Calculations on trigonal WNbSSe₃ (space group P3m1) (+2% biaxial strain in the (0001) plane) with GFN1-xTB (tight binding) (remark: doubtful: it relaxed to a cell whose proportions differ from the given one's by over 8%) yield an average volume per atom of 18 Å3/atom.
Calculations on trigonal Fe-Ni compound Fe₂Ni (space group P3̄m1) with DFT-PBE yield a unit-cell edge length a of 4.028 Å, a c-axis lattice parameter of 2.461 Å, a mass per unit volume of 8.180 g/cm^3, a mean NN distance of 2.453 Å, a shortest Ni nearest-neighbour distance of 2.461 Å and a longest Ni–neighbour distance in the first coordination sphere of 2.476 Å.
With PET-OMat-S (machine-learned potential), we obtain for tetragonal platinum monosilicide (space group P4/nmm) a ΔEf of -0.6 eV atom⁻¹. Experimentally, PtSi (Pnma) has a formation enthalpy of -120 kJ/mol (298.15 K).
Calculations on YRe2SiC (space group Cmcm) with DFT (r2SCAN) yield a density of states within about 0.2 eV of the Fermi energy of 0.411 states/eV per atom.